First-principles data

CaY₂S₃O in Cm
functional: SevenNet-0 (machine-learned potential)
shear modulus (Hill average): 30.99 GPa
Young's modulus (Hill average): 78.97 GPa
Poisson's ratio (Hill average): 0.274
longitudinal speed of sound in a polycrystal: 5.443 km/s
transverse speed of sound in a polycrystal: 3.037 km/s
elastic Debye temperature: 352.4 K

Ca₃GaO in Pm-3m, (001) biaxial strain, ε = +1.6%
functional: MACE-MPA-0 (machine-learned potential)
remark: without LO-TO splitting
highest zone-center phonon: 296 cm-1

Sr₄YSc₇O₁₆ in Pm, P = 8 GPa
functional: B1WC
theoretical smallest direct gap: 4.944 eV

NbRuRhCu in Pmmm
functional: optB88-vdW
formation energy: -0.2 eV/atom

WCo₂Cu in I4/mmm
functional: PBEsol
formation energy: 0.0 eV/atom

ZnCdO₄ in P2₁/c
functional: optPBE-vdW
volume: 12 Å³/atom

Nb₂InC in R3m
functional: HSE06
density of states within about 0.2 eV of the Fermi level: 0.353 states/eV per atom
mean Fermi velocity: 5.494 10⁵ m/s

Sc3SnTe2 in Immm
functional: HSE06
lowest optical phonon at the zone centre (negative if imaginary): 62.28 cm⁻¹

TaNiCuZn in F-43m
functional: PBEsol
remark: without LO-TO splitting
highest zone-center phonon: 211 cm-1

Pt3Al in Pm-3m, +1.6% biaxial strain in the (110) plane
functional: r²SCAN-L
volume: 15 Å³/atom

Ti₂S₂SeTe in P3m1, cell parameters taken from Hf₂S₂SeTe
functional: r²SCAN+rVV10
theoretical band gap: 0.0 eV

chalcopyrite AgGaTe₂, (110) biaxial strain, ε = +3%
functional: DD-r²SCANH
theoretical smallest direct gap: 1.099 eV
expt.: unstrained AgGaTe2 (chalcopyrite, I-42d): band gap 1.32 eV (298 K, direct)

InAl₃AsSb₃ in Cm, (001) biaxial strain, ε = +1%
functional: PBEsol
volume: 29 Å³/atom

ScSn₃C₃N in Pm
functional: r²SCAN
formation energy: 0.2 eV/atom

MgCu2SiS4 in I-42m, +2.25% biaxial strain in the (001) plane
functional: r²SCAN
volume: 19 Å³/atom
expt.: unstrained MgCu2SiS4 (Pmn21): volume 18.83 Å³/atom (293 K, diffraction)

Ti₆InBi in P-6m2
functional: SCAN+rVV10
volume: 18 Å³/atom